compound; space group; case; method; remark; result; experiment
tantalum indium sulfide TaInS2; P-6m2; -; r2SCAN+rVV10; -; atomic volume 21 Å^3/atom; -
Ta5Nb5Si6; I-4; -; AM05; doubtful: it includes the strain energy of another functional's geometry; formation energy per atom -0.7 eV per atom; -
titanium silicide Ti2Si; R-3m; -; r²SCAN; doubtful: it includes the strain energy of another functional's geometry; formation energy per atom -0.2 eV per atom; -
open-framework Si (Si24); -; (001) biaxial strain, ε = -0.75%; spline MEAM (force field); without LO-TO splitting; highest Γ-point phonon frequency 605 cm⁻¹; unstrained Si (diamond cubic, Fd-3m): highest zone-centre phonon 520 cm⁻¹ (single crystal, micro-Raman)